Computed values

| Compound | Symmetry | Case | Method | Remark | Result | experimental value |
|---|---|---|---|---|---|---|
| orthorhombic Si4C3Ge | Amm2 | neutral vacant Si site (next to 4 C), 48-atom cell, μi = μi(pure element) | PBEsol | - | E_form 3.43 eV | - |
| tetragonal SrCu2S2 | I4/mmm | neutral H in an interstitial position, 45-atom simulation cell | HSE06 | - | calculated largest energy gap near the Fermi level 0.823 eV; calculated E_LUMO − E_HOMO 0.823 eV; total spin moment per cell 0.993 Bohr magnetons; maximum atom-resolved spin moment 0.133 Bohr magnetons | - |
| In3GaSe4 | P3m1 | Sn substituting for Ga, 1 in 4 | r2SCAN+rVV10 | doubtful: the moment doesn't fit the electron count, so bands are partly filled on this k-mesh | total spin moment per cell 0.556 Bohr magnetons; maximum atom-resolved spin moment 0.086 Bohr magnetons | - |
| orthorhombic Ta2O5 | Cmmm | (110) facet, 11.1 Å thick film | LAK | - | calculated Eg 3.08 eV | bulk Ta2O5 (phase not stated): band gap 4.0 eV |
| tetragonal Nd2SbO2 | I4/mmm | - | SevenNet-l3i5 (machine-learned potential) | - | E_form -2.60 eV/atom | - |
| tetragonal ZrTi3VN5 | I4mm | (110) facet, 6.5 Å thick film | PBE | - | E_vac − EF 2.87 eV | - |
| Nb5CN4 | I4/m | (110) surface, 14.8 Å film | SevenNet-0 (machine-learned potential) | - | surface energy γ 1.06 J/m^2 | - |
| tetragonal PdPt5GeSi5 | P4mm | neutral vacant Pt site (site 5 of 5), 48-atom cell, μi = μi(pure element) | PBEsol | - | E_form 2.24 eV | - |
| FeRh | - | (110)-cut slab, around 10 angstroms thick, outermost iron swapped out for indium | PBE | - | magnetization M 1.31 μB per atom | - |
| Co3Ni3P4 | Pmm2 | neutral P vacancy (next to 4 Co and 3 Ni), 30-atom cell, from the pure elements | PBE | - | E_form 1.90 eV | - |
| LaSO | Cmce | - | PBEsol | - | calculated Eg 1.33 eV | optical gap 2.56 eV (the onset of absorption within the sulphur pairs, at an unstated temperature, by diffuse reflectance, on a powder) |
| Zr2CS MAX phase | - | neutral vacant Zr site, 32-atom cell, μi = μi(pure element) | LDA | doubtful: it includes the strain energy of another functional's geometry | E_form 5.38 eV | - |
| monoclinic MoSeTe | Pm | freestanding sheet, 1 layer thick | MACE-MPA-0 (machine-learned potential) | doubtful: it includes the strain energy of another functional's geometry | E_form -0.42 eV/atom | - |
| wolframite-type ScTaO4 | P2/c | (001) surface, 7.7 Å film | PBEsol | - | CBM depth below vacuum 3.54 eV | - |
| trigonal PbGe7 | P3m1 | neutral vacant Ge site (site 4 of 7), 32-atom supercell, Ge-rich conditions | PBE | - | E_form 0.03 eV | - |
| chalcopyrite MgSiAs2 | I-42d | (110) facet, 6.3 Å thick film | r2SCAN | - | valence band maximum below the vacuum level 5.26 eV | - |